Rb2YScSe4 in No. 10 (uniaxial strain ∥ [001]: +2.4%) was studied in PET-OMAD-S (machine-learned potential), where its mean atomic volume equals 28.5 Å³/atom.
Na5NCl2 in No. 166 was studied in PET-MAD-S 1.6 (machine-learned potential), where its isotropic shear modulus μ (Hill approximation) equals 16.15 GPa, its E_VRH equals 39.83 GPa, its elastic tensor component C11 equals 50.27 GPa, its elastic tensor component C12 equals 15.40 GPa, its elastic tensor component C13 equals 12.96 GPa and its elastic tensor component C33 equals 41.69 GPa.
Cd5HgSe6 in P31m was studied in r²SCAN (remark: without LO-TO splitting), where its top zone-centre optical mode equals 190 cm-1.
Within PBEsol, Zn3S2Se in No. 160 ((0001)-plane biaxial strain: +1.5%) is found to have a mean atomic volume of 20.6 Å³/atom.
Within r2SCAN+rVV10, SrPbSn2O6 in R3 (remark: doubtful: the cell and its end members may not have kept one structure) is found to have a ΔH_mix relative to PbSnO3 (R-3) and SrSnO3 (R-3) of 10.26 meV/atom.
Within MVS, In2Au4AsBi in I4/mmm (remark: doubtful) is found to have a N(E) within ~0.2 eV of EF of 0.432 states/eV per atom.
Within r2SCAN+rVV10, tungsten dichloride dioxide in No. 26 ((100)-plane biaxial strain: -1%) is found to have a calculated bandgap of 2.28 eV. In the lab, unstrained WO2Cl2 (Cc) shows a band gap of 2.8 eV (UV-vis diffuse reflectance).
Within r²SCAN, MoRh in No. 123 is found to have a softest optical mode frequency at q = 0 (negative if unstable) of 148.0 cm-1.
Ir4P4Te3S in No. 146 (+3% equibiaxial strain in (0001), other strain components zero) was studied in r²SCAN (remark: without LO-TO splitting), where its top zone-centre optical mode equals 374 cm-1.
Within PBEsol, Al5P2SbAs2 in No. 5 (remark: doubtful) is found to have an electron band mass of 0.31 m_e.
KNaMg2P2 in No. 99 was studied in CAM-B3LYP, where its calculated direct gap Eg,dir equals 4.970 eV.
W2Ru5Ir in No. 38 was studied in PBEsol, where its N(E) within ~0.2 eV of EF equals 0.848 states/eV per atom, its isotropic shear modulus μ (Hill approximation) equals 200.4 GPa, its E_VRH equals 504.8 GPa, its isotropic Poisson ratio (VRH) equals 0.260, its longitudinal wave velocity of the polycrystalline aggregate equals 6.235 km s⁻¹ and its transverse wave speed cT in a polycrystalline solid equals 3.553 km s⁻¹.
Within HSE06, GaAl3As2PSb in No. 6 ((001)-plane biaxial strain: +1%) is found to have a calculated direct gap Eg,dir of 0.938 eV, an E_strained − E_unstrained of 2.323 meV/atom and an average in-plane stress (tensile positive) of 1.539 GPa.
Within PET-OMat-S (machine-learned potential), TiCo4Ge3 in No. 139 is found to have a bulk modulus B of 158 GPa.
Within N12, Li3H3As2 in Pm (remark: without LO-TO splitting) is found to have a top zone-centre optical mode of 2129 cm-1.
Within r2SCAN+SOC, Fr2Na3Cl5 in No. 12 (remark: doubtful: it includes the strain energy of another functional's geometry) is found to have a formation energy per atom of -2.09 eV per atom.